DFT results

monoclinic AlSeBr7 (Pc)
functional: evGW0 from r²SCAN
least direct gap by evGW0: 4.46 eV

NaLi3O2 (P4/nmm)
functional: evGW0 from r²SCAN
least direct gap by evGW0: 7.79 eV

rhombohedral Ag2Ta4O11 (R-3c)
functional: evGW0 from r²SCAN
least direct gap by evGW0: 4.67 eV
measured: band gap 3.9 eV (powder)

distorted perovskite SrHfS3
functional: evGW0 from r²SCAN
least direct gap by evGW0: 2.82 eV

orthorhombic Mg2SeS (Pmmn)
functional: evGW0 from r²SCAN
least direct gap by evGW0: 4.66 eV

orthorhombic Ge3I4Br2 (Fdd2)
functional: evGW0 from r²SCAN
least direct gap by evGW0: 3.36 eV

trigonal Li2HgSn2F12 (P312)
functional: evGW0 from r²SCAN
least direct gap by evGW0: 7.56 eV

tetragonal Sr2TiSnN4 (I-4)
functional: evGW0 from r²SCAN
least direct gap by evGW0: 3.80 eV